Calculated properties

crystal  symmetry  system  method  remark  result  experimental value
Au3InSb2  #63  (100) slab, sites: 1  RPA, on RPBE's structures  relaxed again to a volume 8% larger than its try's  E_ads(S) from the RPA 0.04 eV  -
Ga7MnMo8O32  #42  -  r2SCAN+U  -  atomic volume 11 Å³ per atom  -
Cu4LiTh  #216  -  r2SCAN meta-GGA  -  bulk modulus B 102 GPa  -
FeSi-type AlPt  -  -  r2SCAN meta-GGA  -  ρ 12.73 g/cm³; energy relative to competing phases -83 meV atom⁻¹; cohesion energy 5.74 eV/atom; Fermi-level density of states 0.14 per eV per atom  density = 12.8 g/cm³ (X-ray)
Bi8Ca8Se32Y7Zr  #12  -  r2SCAN meta-GGA  -  formation energy from the elements -1.5 eV/atom  -
O13Sc2Te5  #2  -  r2SCAN+D4  -  atomic volume 14 Å³ per atom  -
orthorhombic MgGeN2  Pna21  C on N's site  the study of a defect (r2SCAN+rVV10, against HSE06's band edges)  -  defect formation energy at mid-gap under the most favorable growth conditions 2.55 eV  -
Sc4BS3  Cmmm  -  r2SCAN+rVV10  -  atomic volume 17 Å³ per atom  -
CsZnTl4  Cmcm  -  r2SCAN meta-GGA  -  magnetic moment 0.0 Bohr magnetons per atom  -
Y7Mn8ScTe8O48  P-1  -  r2SCAN+U  -  calculated energy gap 1.6 eV  -
GaRh3  #139  -  r2SCAN meta-GGA  -  formation energy from the elements -0.4 eV/atom  -
BiRb3Se3  #198  neutral Se vacancy, Se-rich  r2SCAN+rVV10  -  ΔE_f 2.4 eV  -
AsLaRh  #109  -  r2SCAN meta-GGA  -  atomic volume 22 Å³ per atom  volume = 21.84 Å³/atom (diffraction)
Be15NiO16  #1  (121) slab  r2SCAN meta-GGA  -  surface energy σ 1.4 J/m2  -
V4O7  P-1  -  r2SCAN+U  -  formation energy of a surface O vacancy 3.36 eV  -
α-Cs2MoO4  #62  (013) slab  r2SCAN+rVV10  -  surface energy σ 0.3 J/m2  -